Calculations on Ag2Cr2SiS6 (C2/m) with HSE (remark: not the ground state) yield a theoretical widest gap near the Fermi level of 1.787 eV, a theoretical gap between filled and empty levels of 1.787 eV and a largest spin moment on one atom of 3.026 μB.
With DD-RSH-CAM, we obtain for N-site Ga in copper(I) tetracyanoborate (CuBC4N4) (P-43m) (sublattice concentration 1/16) a theoretical widest gap near the Fermi level of 4.565 eV, a theoretical gap between filled and empty levels of 4.565 eV, a net spin moment of the cell of 2 μB and a largest spin moment on one atom of 0.794 μB.
With GGA-PBEsol, we obtain for K2LiSb (Cmcm) a theoretical widest gap near the Fermi level of 0.864 eV and a theoretical gap between filled and empty levels of 0.864 eV.
With HSEsol, we obtain for Ga-site B in wurtzite gallium monophosphide (P63mc) (sublattice concentration 1/18) a theoretical widest gap near the Fermi level of 2.010 eV and a theoretical gap between filled and empty levels of 2.010 eV. Experiment gives GaP (P63mc) a band gap of 2.19 eV (nanostructure, film, 10 K, photoluminescence excitation).